formula  space group  case  functional  remark  result  expt.
ZrAgZn  I4mm  -  r2SCAN  the magnetic order is undecided  net magnetic moment 0.00 μB per atom  -
NaZn(SO4)F  C2/c  -  AMSET without the carriers' screening of phonons (r²SCAN's bands fitted to HSE06's, with spin-orbit coupling)  -  mobility of electrons at 900 K by AMSET 2 cm²/(V s); peak power factor with electrons at 900 K by AMSET 1.1 μW/(cm K²); Seebeck coefficient with 10¹⁹ electrons per cm³ at 900 K by AMSET -351 μV/K; peak figure of merit with electrons at 900 K for an assumed lattice 0.09; mobility of electrons at 900 K by AMSET along the second-best axis 2 cm²/(V s); rate at which polar phonons scatter electrons in the pure crystal at 900 K 1470.8 per ps  -
chalcopyrite LiInSe$_{2}$  -  bands: hse06, direction: fastest, kelvin: 300, field: 100, length: 50, alpha: 1.0  ensemble Monte Carlo (on r²SCAN's valleys corrected by HSE06, with an input set by hand)  with an input chosen by hand  maximum drift velocity of electrons 1.44 10⁷ cm/s; field at which electrons reach 90% of their maximum velocity 51 kV/cm; field at the electrons' peak velocity 68 kV/cm; fall of the electrons' velocity between the field of its maximum and twice that field 35 %; drift velocity of electrons at 100 kV/cm 1.21 10⁷ cm/s; mean energy of electrons at 100 kV/cm 0.498 eV  -
CaMg4Ir  Cmcm  -  r2SCAN  -  shear modulus 25 GPa; Young's modulus 63 GPa  -
BiScO$_{4}$  No. 13  -  AMSET (on r²SCAN's bands)  -  mobility of electrons in the photodiode 119.1 cm²/(V s); mobility of holes in the photodiode 6.8 cm²/(V s)  -
tetragonal DyCu4Zn2  I4/mmm  -  r2SCAN  -  shear modulus 43 GPa; Young's modulus 114 GPa  -
Lu$_{2}$ZrO$_{5}$  No. 2  -  r2SCAN  -  bulk modulus 162 GPa  -
Y$_{3}$As$_{2}$S  No. 71  -  r²SCAN+rVV10, with independent particles  -  film's extinction coefficient k at 193 nm 1.91; film's refractive index n at 193 nm 2.02  -
IrSbTe  No. 198  -  derived from AMSET without the carriers' screening of phonons (r²SCAN's bands fitted to HSE06's, with spin-orbit coupling), and from the phonons' Boltzmann equation (r²SCAN)  -  peak figure of merit with electrons at 600 K for the lattice scaled from 300 K 0.138  -
rhodochrosite (manganese carbonate)  -  -  r²SCAN+U  without scattering by spins  lattice thermal conductivity along a at 300 K by the Boltzmann equation in r2SCAN+U 6.74 W/(m K); lattice thermal conductivity along b at 300 K by the Boltzmann equation in r2SCAN+U 6.74 W/(m K); lattice thermal conductivity along c at 300 K by the Boltzmann equation in r2SCAN+U 6.57 W/(m K); lattice thermal conductivity in its best direction at 300 K by the Boltzmann equation in r2SCAN+U 6.74 W/(m K); mean lattice thermal conductivity with one isotope of each element at 300 K by the Boltzmann equation in r2SCAN+U 6.72 W/(m K)  thermal conductivity = 3.85 W/(m K) (polycrystal, 97% dense, 304 K, measured on a machined disk)
SrNiIn4  Cmcm  -  r2SCAN  -  volume 23.5 Å³ per atom  -
Ag$_{2}$CdSiS$_{4}$  No. 121  -  HSE06  -  calculated least direct gap 2.26 eV; density 4.47 g/cm³; energy above competing phases 14 meV/atom  Ag2CdSiS4 (Pmn21): band gap = 2.56 eV (powder, diffuse reflectance)